delta-SnAu in P63/mmc, #194, (10-10) surface plane, film 11.3 angstroms in thickness
functional: r2SCAN
work function: 4.42 eV

FeSi2 in Fm-3m, #225, (111) surface plane, film 12.4 angstroms in thickness
functional: RPBE
work function: 4.90 eV
experiment: FeSi2 (Cmce): work function = 4.7 eV (film, ultraviolet photoelectron spectroscopy)

PtCu3 in P2/m, (100) surface, 12.6 Å film
functional: rev-vdW-DF2
work function: 5.16 eV

NiIrSi2 in Pmn21, #31, (100) surface plane, film 7.0 angstroms in thickness
functional: RPBE
work function: 4.75 eV

2H-LaBr2, atomically thin sheet, thickness of 2 layers
functional: r2SCAN+D3(BJ)
work function: 4.10 eV

PdTaNbS6 in Cm, sheet, 1 layer
functional: LDA
work function: 5.86 eV

costibite CoSbS in Pmn21, (100) surface, 8.9 Å film
functional: PBEsol
work function: 4.83 eV

Mo2WTa in Cmm2, #35, (010) surface plane, film 11.4 angstroms in thickness
functional: r2SCAN
work function: 4.68 eV

ZrHf3Se7Te in Cm, #8, atomically thin sheet, thickness of 2 layers
functional: PBE+D3(BJ)
work function: 5.06 eV

AlRu, thin film exposing the (110) face, slab thickness of about 11 Å
functional: PBE
work function: 4.71 eV

Ag, thin film exposing the (111) face, slab thickness of about 12 Å
functional: PBEsol
work function: 4.65 eV

PtHfSi in Pnma, #62, (110) surface plane, film 6.7 angstroms in thickness
functional: PBEsol
work function: 4.16 eV

Sc2LuN3 in P-3m1, #164, (10-10) surface plane, film 5.6 angstroms in thickness
functional: PBEsol
work function: 3.84 eV

Al3CoTaTi in Amm2, #38, (010) surface plane, film 5.5 angstroms in thickness
functional: r2SCAN
work function: 4.30 eV

pyrite-type PdSe2, (100) surface plane, film 12.4 angstroms in thickness
functional: PW91
work function: 4.98 eV
experiment: PdSe2 (puckered pentagonal layered, Pbca): work function = 4.88 eV (film, 20 layers, Kelvin probe force microscopy)

4H-Cu, (10-10) surface plane, film 8.9 angstroms in thickness
functional: rSCAN
work function: 4.75 eV
experiment: Cu (phase not stated): work function = 4.65 eV (polycrystal or average over low-index faces)

PtNiSi2 in Pmc21, (010) surface, 17.6 Å film
functional: PBEsol
work function: 4.81 eV

GeCrTe3, neutral Cr vacancy defect in a sheet, periodic cell with 30 atoms
functional: LDA
work function: 5.25 eV

CuPd2Li in Fm-3m, #225, (110) surface plane, film 6.4 angstroms in thickness
functional: LDA
work function: 4.90 eV

tetragonal WSi2 in I4/mmm, (001) surface, 3.9 Å film
functional: PBE
work function: 4.48 eV
experiment: WSi2 (I4/mmm): work function = 4.7 eV (300 K)

hcp Ge in P63/mmc, #194, (0001) surface plane, film 10.0 angstroms in thickness
functional: PW91
work function: 4.56 eV
experiment: Ge (Fd-3m): work function = 4.73 eV (photoelectric)

CuCsCl2Br in Cmcm, #63, (100) surface plane, film 10.8 angstroms in thickness
functional: PBE
work function: 5.44 eV

hexagonal close-packed Al, (11-20) surface plane, film 21.5 angstroms in thickness
functional: PBEsol
work function: 4.15 eV
experiment: Al (phase not stated): work function = 4.2 eV (mean of literature values)

Cu2SrO3 in Cmmm, #65, (100) surface plane, film 5.9 angstroms in thickness
functional: LDA
work function: 4.37 eV